First-principles data

Formula; Symmetry; Case; Functional; Remark; Volume [Å³ per atom]; measured
Cd0.886Mg0.114Se; F-43m; random alloy; r2SCAN+rVV10; -; 28.1; -
(ScₓGd₁₋ₓ)₂O₃ (x = 0.25); Ia3̄, No. 206; statistically disordered mixed crystal; DFT (r2SCAN); -; 14.7; -
Cs₃La(N₃)₆; P1̄, No. 2; -; DFT (r2SCAN); -; 18.1; volume = 19.03 Å³/atom (diffraction)
NiMnₓRh₁₋ₓF₆ (x = 0.25); R3̄, No. 148; statistically disordered mixed crystal; r2SCAN+U; -; 11.8; -
Al₃B₂₈; P1, No. 1; -; DFT (r2SCAN); -; 7.8; -
NiₓPt₁₋ₓSi (x = 0.5); Pnma, No. 62; statistically disordered mixed crystal; DFT (r2SCAN); -; 13.6; -
ZnₓCd₁₋ₓS (x = 0.491); F4̄3m, No. 216; statistically disordered mixed crystal; DFT (r2SCAN); -; 22.3; -
double perovskite Sr₂CuOsO₆; -; -; DFT (r2SCAN); -; 12.3; -
normal spinel manganese gallate; -; -; r2SCAN+U; -; 10.8; -
bismuth telluroiodide (BiTeI); P2₁/m, No. 11; -; r2SCAN+rVV10; -; 38.9; -
CaSnₓRu₁₋ₓO₃ (x = 0.25); Pnma, No. 62; statistically disordered mixed crystal; DFT (r2SCAN); -; 11.6; -
copper zinc silicon selenide (Cu₂ZnSiSe₄); Pmn2₁, No. 31; -; DFT (r2SCAN); -; 21.1; -
Cd0.5Zn0.5GeAs2; I-42d; random alloy; r2SCAN+rVV10; -; 23.6; -
KPuSnS₃; P2₁/m, No. 11; -; r2SCAN+rVV10; -; 29.6; -
AgGaTe0.5S1.5; I-42d; random alloy; r2SCAN+rVV10; -; 23.2; -
Ca₄Ir₀.₇₅Pd₀.₂₅O₆; R3̄c, No. 167; statistically disordered mixed crystal; DFT (r2SCAN); -; 12.7; -
trirutile-type magnesium tantalate; -; -; DFT (r2SCAN); -; 11.4; volume = 11.38 Å³/atom (diffraction)
Bi₄As₃S; Pm, No. 6; -; r2SCAN+rVV10; -; 27.0; -
Co₂Fe₀.₅Ta₀.₅Ga; Fm3̄m, No. 225; statistically disordered mixed crystal; DFT (r2SCAN); -; 12.2; -
Ba₂Mg₃Si₄; C2/m, No. 12; -; DFT (r2SCAN); -; 24.3; -
LiHg₂PS₄; Pmn2₁, No. 31; -; DFT (r2SCAN); -; 23.1; -
tetragonal LaOF; P4/nmm; -; DFT (r2SCAN); -; 16.1; volume = 16.32 Å³/atom (diffraction)
W₁₋ₓCrₓ (x = 0.5); Im3̄m, No. 229; statistically disordered mixed crystal; DFT (r2SCAN); -; 14.3; -
Cu0.875Ag0.125AlS2; I-42d; random alloy; DFT (r2SCAN); -; 18.7; -
LuVₓNi₁₋ₓO₃ (x = 0.5); Pnma, No. 62; statistically disordered mixed crystal; r2SCAN+U; -; 10.8; -
Ti0.75Hf0.25P2; Pnma; random alloy; DFT (r2SCAN); -; 14.8; -
Ca₂PtAl; R3m, No. 160; -; r2SCAN+rVV10; -; 29.0; -
Ta₂V₀.₅Co₀.₅O₆; P4₂/mnm, No. 136; statistically disordered mixed crystal; r2SCAN+U; -; 11.5; -
Cu2Hg0.75Mn0.25SiSe4; Pmn21; random alloy; DFT (r2SCAN); -; 22.3; -
Zr0.25Y0.75B12; Fm-3m; random alloy; DFT (r2SCAN); -; 8.0; -
CuZn₂AlTe₄; I4̄2m, No. 121; -; r2SCAN+rVV10; -; 27.6; -
Gd0.75Bi1.25Sn2O7; Fd-3m; random alloy; DFT (r2SCAN); The cell didn't keep the structure that is given, since the atoms of one kind of site moved 0.27 Å together, so its values are those of a distorted form; 13.6; -